Simulation summary

DFT (PBEsol) run on K2Mg2PSb [P4mm] finished: volume = 27.9 Å³/atom
mBEEF run on CsHO [Cmc2_1] finished: volume = 20.6 Å³/atom
rigid-ion Morse (force field) run on ilmenite-type calcium stannate, -1% [11-20] uniaxial strain finished: volume = 13.3 Å³/atom; vs measured: unstrained CaSnO3 (R-3): volume 13.29 Å³/atom (diffraction)
r2SCAN-L run on AgCaGa2Ge [I4mm] finished: volume = 20.4 Å³/atom
HSE06 hybrid DFT run on LiO6Sc2Ta [R3] finished: volume = 11.6 Å³/atom
r2SCAN+D3(BJ)-ATM run on ordered AlSe0.5S0.5 [P3m1] finished: volume = 23.4 Å³/atom
r2SCAN meta-GGA run on Be2CdPbSe4 [I-4] finished: volume = 23.8 Å³/atom
r2SCAN+rVV10 run on gupeiite (triiron silicide), -2.4% [110] uniaxial strain finished: volume = 11.1 Å³/atom; vs measured: unstrained Fe3Si (Fm-3m): volume 11.34 Å³/atom (diffraction)
PET-OMAD-S (machine-learned potential) run on C2GaMo2Ti [P6_3/mmc] finished: volume = 11.8 Å³/atom
PET-OMAD-S (machine-learned potential) run on Ca2LaSe3 [Immm] finished: volume = 26.0 Å³/atom
DFT (PBEsol) run on Mg2ZnO3 [Cmcm] finished: volume = 9.5 Å³/atom
HISS run on CdMgP4Si2 [I-4], (001) plane strained biaxially by +2.4% finished: volume = 21.1 Å³/atom
PET-OMat-S (machine-learned potential) run on Be4CdTe5 [I-4m2], +1.6% [001] uniaxial strain finished: volume = 25.3 Å³/atom
PET-OMat-S+D3(BJ) (machine-learned potential) run on chlorogermane (GeH3Cl) [Cmc2_1], under 4.5 GPa finished: volume = 12.3 Å³/atom
PET-OMAD-S (machine-learned potential) run on ordered ZnS0.125Se0.875 [P3m1] finished: volume = 22.0 Å³/atom
r2SCAN meta-GGA run on MgSnP2 [I-42d] finished: volume = 25.0 Å³/atom
r2SCAN+D3(BJ)-ATM run on orthorhombic perovskite potassium niobate, (010) plane strained biaxially by +0.8% finished: volume = 13.1 Å³/atom; vs measured: unstrained KNbO3 (Amm2): volume 12.94 Å³/atom (diffraction)
r2SCAN meta-GGA run on AlZn2 [C2/m] finished: volume = 15.0 Å³/atom
WC run on CaSnZn [F-43m] finished: volume = 23.9 Å³/atom; vs measured: CaSnZn (P63mc): volume 23.86 Å³/atom (diffraction)
DFT-LDA run on Hf2NSi [P6_3/mmc] finished: volume = 14.2 Å³/atom
r2SCAN meta-GGA run on Be4ZnS5 [R3m] finished: volume = 15.4 Å³/atom
HSE06 hybrid DFT run on Zn2Si2P3As [C2] finished: volume = 19.7 Å³/atom
PET-OMat-S (machine-learned potential) run on MgS3Te2Zn4 [Imm2], +1% [100] uniaxial strain finished: volume = 24.5 Å³/atom
PBEsol+D3(BJ) run on ordered Sr0.75Ca0.25Te [Cmmm] finished: volume = 33.5 Å³/atom